α-Cu(IO3)2: theory against experiment

Curie-Weiss temperature: lab: -2.5 K (fitted from 8 to 300 K, by magnetic susceptibility, on a powder) | calculated: r2SCAN meta-GGA 1.8 K
Néel temperature: lab: 8 K (by magnetic susceptibility, on a powder) | calculated: r2SCAN meta-GGA 8.6 K
Density: lab: 5.275 g/cm³ (α, monoclinic) | calculated: r²SCAN+D4 5.34 g/cm³; r²SCAN+U+rVV10 5.43 g/cm³; r²SCAN+rVV10 5.43 g/cm³; r²SCAN+U 5.19 g/cm³; r2SCAN meta-GGA 5.19 g/cm³